First-principles data

Formula & Space group & Case & Theory & Remark & Result & observed \\
\hline
MgCd2Se3 & C2/m & (100) surface, 11.8 Å film & GGA-PBEsol & - & electron affinity 4.41 eV & - \\
Pt2Ti2Se7Te & No. 6 & neutral Se-site vacancy (VSe) (site 6 of 7), supercell size: 24 atoms & r2SCAN+rVV10 & - & density of electronic states g(E) within roughly 0.4 eV on either side of the Fermi level 0.392 states/eV per atom & - \\
Ta4Te3S5 & No. 6 & - & PET-OMAD-S (machine-learned potential) & doubtful: it includes the strain energy of another functional's geometry & formation energy -0.82 eV per atom & - \\
La10Sn3Sb3 & P-62m & neutral La vacancy (next to 10 La, 3 Sb and 2 Sn), 32-atom cell, from the pure elements & r2SCAN-L & doubtful: it includes the strain energy of another functional's geometry & formation enthalpy 2.25 eV & - \\
ThSiSe & No. 139 & - & r2SCAN+D4 & doubtful & density of electronic states g(E) within roughly 0.4 eV on either side of the Fermi level 0.159 states/eV per atom & - \\
ZrHf3C4 & No. 123 & (110) slab, 4.6 Å thick layer & HSE & doubtful: it includes the strain energy of another functional's geometry & specific surface energy 1.88 J/m² & - \\
NbLaSr2N4 & No. 31 & neutral La interstitial (La_i), supercell size: 32 atoms & DD-r2SCANH & - & calculated largest gap near E_F 1.626 eV; calculated E_LUMO − E_HOMO 0.728 eV; cell spin magnetic moment 3 Bohr magnetons; highest spin moment of any atom 0.110 Bohr magnetons & - \\
Ga2Fe6N & No. 123 & O atom occupying a N lattice site (ON), site fraction 1/4 & PBEsol+DMFT & - & max. long-lived d moment (PM state) 2.170 Bohr magnetons; instantaneous d-shell moment (maximum over sites) 2.549 Bohr magnetons & - \\
Sr3Mg2Au3Sn & Amm2 & (010) surface, 13.5 Å film & r2SCAN+SOC & doubtful: it includes the strain energy of another functional's geometry & specific surface energy 0.84 J/m² & - \\
ZnHg2Te3 & No. 9 & (010) slab, 13.5 Å thick layer & Stillinger-Weber (force field) & - & specific surface energy 0.55 J/m² & - \\
WNbTa2S8 & No. 187 & Fe atom occupying a W lattice site (FeW), site fraction 1/4 & r2SCAN+rVV10 & - & a 3.297 Å; c 24.64 Å; mean distance between the dopant and its 6 nearest neighbours 2.413 Å; relative variation of the volume per atom 0.327 % & - \\
Zr2Sc3N4 & No. 166 & (10-11) slab, 8.3 Å thick layer & GGA-PBEsol & - & specific surface energy 2.82 J/m² & - \\
CoV8 & No. 139 & - & MACE-MPA-0 (machine-learned potential) & - & C44 43.72 GPa; Poisson's ratio ν_H in the Hill approximation 0.376; longitudinal wave speed c_L in a polycrystal 6.378 km/s; v_t (polycrystal) 2.842 km/s; θ_D^el 405.9 K & - \\
Ta2Hf2CN3 & No. 164 & (11-20) slab, 6.1 Å thick layer & PET-OMat-S (machine-learned potential) & - & specific surface energy 2.27 J/m² & - \\
Ta3B2 & No. 127 & Zn atom occupying a Ta lattice site (ZnTa) (6-fold site), site fraction 1/18 & r²SCAN & - & density of electronic states g(E) within roughly 0.4 eV on either side of the Fermi level 0.307 states/eV per atom & - \\
AgZn4 & I4/m & (110) surface, 13.0 Å film & r2SCAN+D3(BJ)-ATM & - & specific surface energy 1.27 J/m² & - \\
VTi3C3N & R3m & As substituting for N, 1 in 4 & HSE & - & substitution energy 5.16 eV & - \\
Ir & R-3m & (11-20) surface, 10.8 Å film & r²SCAN & - & density of electronic states g(E) within roughly 0.2 eV on either side of the Fermi level 1.122 states/eV per atom & - \\
Cu2Sr3BaAs2O2 & No. 6 & - & GGA-PBEsol & doubtful & direction-averaged optical dielectric constant 9.269; directionally averaged long-wavelength refractive index 3.045 & - \\
InAgCa2 & No. 51 & - & MS1 & doubtful: it includes the strain energy of another functional's geometry & formation energy -0.40 eV per atom & - \\
Ag4Au5Cu6 & R3 & - & BLYP & doubtful: it includes the strain energy of another functional's geometry & mixing energy relative to Au3Cu2 and Ag3Cu2 in the P-3m1 structure -16.23 meV atom⁻¹ & - \\
WV2Si6 & No. 21 & (001) slab, 19.1 Å thick layer & r²SCAN & - & mean distance to the closest neighbouring atom 2.473 Å; film thickness (nucleus to nucleus) 17.20 Å; shortest interatomic contact 2.414 Å & - \\
Cu3AuCa2Ge4 & No. 115 & neutral Ca-site vacancy (VCa), supercell size: 30 atoms, reference: pure elements & DFT-LDA & doubtful: it includes the strain energy of another functional's geometry & formation enthalpy 4.28 eV & - \\
ThCs2I6 & No. 225 & - & HSE & - & conduction-band effective mass 0.99 m_e & - \\
Pd2PtTe3Se3 & - & atomically thin sheet & DFT-LDA & doubtful & valence band maximum below the vacuum level 4.93 eV & - \\
Pd2Ti & No. 139 & Pb atom occupying a Pd lattice site (PbPd), site fraction 1/18 & optB88-vdW & - & density of electronic states g(E) within roughly 0.4 eV on either side of the Fermi level 0.577 states/eV per atom & - \\
In8Mg & No. 139 & Sn atom occupying a Mg lattice site (SnMg), site fraction 1/4 & HSE & doubtful: it includes the strain energy of another functional's geometry & substitution energy 0.20 eV & - \\
Al2InZn2 & No. 139 & (100) slab, 4.0 Å thick layer & r²SCAN & - & specific surface energy 0.92 J/m² & - \\
fergusonite gadolinium niobate & - & (010) slab, 5.5 Å thick layer & HSE & - & calculated energy gap 5.56 eV & bulk GdNbO4 (monoclinic fergusonite, C2/c): band gap 4.93 eV (powder, UV-vis diffuse reflectance) \\
Sn3SiO8 & No. 143 & - & HSE & - & crystal density 3.232 g cm⁻³; mean distance to the closest neighbouring atom 1.791 Å; a 5.553 Å; c 9.854 Å; mean separation ⟨d⟩ between silicon and its 4 closest neighbors 1.618 Å; mean separation ⟨d⟩ between tin and its 4 closest neighbors 1.922 Å & - \\
Pt5Ni4 & C2/m & (001) surface, 7.6 Å film & HISS & doubtful & work function φ 4.66 eV & - \\
SnHfS4 & No. 74 & - & GGA-PBEsol & - & hole effective mass (harmonic mean over directions) 0.324 m_e; modulus of rigidity (Hill average) 25.87 GPa; Hill-averaged Young's modulus 64.04 GPa; frequency of the highest optical mode at Γ in the computed cell 329.5 cm-1; mixing energy relative to SnS2 and HfS2 in the Fd-3m structure 61.19 meV atom⁻¹; Poisson's ratio ν_H in the Hill approximation 0.238 & - \\